Calculated properties

According to PW91, the (110) facet of zinc-blende BrCu (15.8 Å film) has an ionisation energy of 5.15 eV.

At the revPBE level, Mg6CuSn (Amm2) shows a DOS within ~0.4 eV of EF of 0.392 states/eV per atom.

According to PBE+D4, F6Rb2SrZn (P4/mmm, #123) has a volume per atom of 18.5 Å³/atom.

At the r2SCAN level, rock-salt MgSe (Fm-3m) shows an electron band mass of 0.30 m_0.

At the PBE level, the (001) facet of rutile-type O2Ru (4.7 Å film) shows an E_surf of 1.97 J/m^2.

At the PBEsol level, the (10-10) surface of CoCu (P-3m1) (8.6 Å film) shows an E_vac − EF of 4.86 eV.

According to PBEsol, the (100) facet of NbO4Ti (I-4m2, #119) (7.8 Å film) has a DOS within ~0.2 eV of EF of 0.193 states/eV per atom.

According to PBEsol, a 2D sheet of Ge2Pb2SSe2Te (remark: doubtful: the cell and its end members may not have kept one structure) has an alloy formation energy referenced to the corresponding Pb4SSe2Te and Ge4SSe2Te sheets of 68.33 meV per atom.

According to PET-OMat-S (machine-learned potential), CN3Ta2W2 (Imm2, #44) has a volume per atom of 10.7 Å³/atom.

According to HSE06, the (11-20) surface of GaAlPSb (P3m1) (8.2 Å film) has an E_vac − E_CBM of 3.59 eV.

According to PBE, the (010) surface of VFeB2 (Amm2) (4.5 Å film) has an E_surf of 3.69 J/m^2.

According to PBEsol, a neutral Cl vacancy (VCl) in a sheet of Cl2Cu2P2W (28-atom cell, from the pure elements) has an E_form of 3.00 eV.

According to PBE, Cl6CsRbSn (F-43m, #216) has an enthalpy of formation of -1.56 eV/atom.

At the PBE0 level, a neutral O vacancy (VO) (site 3 of 3) in GeO8Si3 (Cmmm, #65) (24-atom cell) shows a calculated widest gap in the density of states around EF of 5.530 eV and a calculated energy separation between the highest filled and lowest empty states of 5.530 eV.

According to PBEsol, the (10-10) facet of GaN (8.3 Å film) has an E_vac − E_CBM of 4.08 eV. As measured, it has an electron affinity of 4.06 eV ((10-10) face, scanning tunnelling spectroscopy in vacuum).

At the PBE level, FeNiPdPt (Pmmm, #47) shows an enthalpy of formation of -0.14 eV/atom.

According to PBE, GdY2Fe9 (R3m) has a DOS within ~0.4 eV of EF of 1.073 states/eV per atom, a spin polarisation of the electronic states near the Fermi level of -24.11 % and a maximum atom-resolved spin moment of 6.590 μ_B.

According to PBEsol, the (110) surface of Y2Sc2InN5 (I4mm) (7.0 Å film) has an avg. NN distance rNN of 2.227 Å, a slab thickness between the outermost nuclei of 4.765 Å and a shortest interatomic distance d_min of 2.125 Å.

According to PBEsol, Hg2Mg2SeTe3 (Pm, #6) has a volume per atom of 32.4 Å³/atom.

According to PET-OMAD-S (machine-learned potential), a neutral Se vacancy (VSe) in MoOSe (P213, #198) (24-atom cell, from the pure elements) has an E_form of 1.44 eV.

At the PBEsol level, the (101) facet of Bi2Cu (I4/mcm, #140) (11.0 Å film) shows an E_surf of 0.41 J/m^2.

At the PBE level, P substituting for O (site 2 of 2) in HfTiSi2O8 (I-4m2) (1 in 24) shows a total spin magnetic moment of the cell of 1 μ_B and a maximum atom-resolved spin moment of 0.290 μ_B.

At the PBEsol level, the (11-20) surface of BaCaF4 (R-3m) (4.1 Å film) shows an avg. NN distance rNN of 2.300 Å, a slab thickness between the outermost nuclei of 2.311 Å and a shortest interatomic distance d_min of 2.247 Å.

According to r2SCAN, a Hg dopant on an Al site (HgAl) (site 3 of 3) in D023 Al3Zr (I4/mmm, #139) (8.33% Hg) has a DOS within ~0.4 eV of EF of 0.279 states/eV per atom.